PbCdSSe [P-6m2], at 3 GPa; HSE06 hybrid DFT (remark: doubtful: the step to a band edge, which was taken from another method's bands, may not hold here); calculated band-gap energy 0.00 eV
Rb6GaAlO6 [Cm]; PBE+D3; calculated band-gap energy 2.42 eV
MgSiN2 [P3m1], at 3 GPa; HSE06@PBE; calculated band-gap energy 2.99 eV [experimental value: MgSiN2 (wurtzite-type superstructure, orthorhombic, Pna21) at ambient pressure: band gap 5.6 eV (powder, X-ray absorption and emission spectroscopy)]
Ga3Al2Sb5 [C2]; r2SCAN meta-GGA; calculated band-gap energy 1.00 eV [experimental value: Al0.4Ga0.6Sb (alloy, F-43m): band gap 1.16 eV (300 K, cast ingot, p-type 8.6e17 to 2.8e18 cm-3, optical)]
Mg3ZnO4 [I4/mmm]; DFT (PBE); calculated band-gap energy 2.25 eV
WMoSe4 [P-6m2]; rVV10; calculated band-gap energy 0.84 eV [experimental value: Mo0.5W0.5Se2 (monolayer, P63/mmc): optical gap 1.57 eV (monolayer, 300 K, photoluminescence)]
Ga7AlAs8 [P3m1]; HSE06@PBE; calculated band-gap energy 1.31 eV
MnPtTe2 [Pmma], -1% uniaxial strain along [100]; HSE06 hybrid DFT; calculated band-gap energy 0.00 eV
Sc5GaN6 [C2/m]; revPBE; calculated band-gap energy 0.41 eV
Pb2NbSnO6 [P4/mmm]; DFT-LDA; calculated band-gap energy 0.00 eV
GeSi3O8 [Immm]; r2SCAN+rVV10; calculated band-gap energy 4.48 eV
Pb2ZrSnO6 [P4/mmm], at 8 GPa; DFT (PBE); calculated band-gap energy 2.40 eV
AsAl2BN4 [Cm]; r2SCAN+rVV10; calculated band-gap energy 0.93 eV
ScInAlN3 [P3m1]; GW (G₀W₀@PBEsol); calculated band-gap energy 2.86 eV
Bi2SbS3 [P-3m1], on the lattice of Bi2SbSe3; DFT (PBEsol); calculated band-gap energy 0.00 eV
B4N3Sb [Pmm2]; PBE+D4; calculated band-gap energy 0.00 eV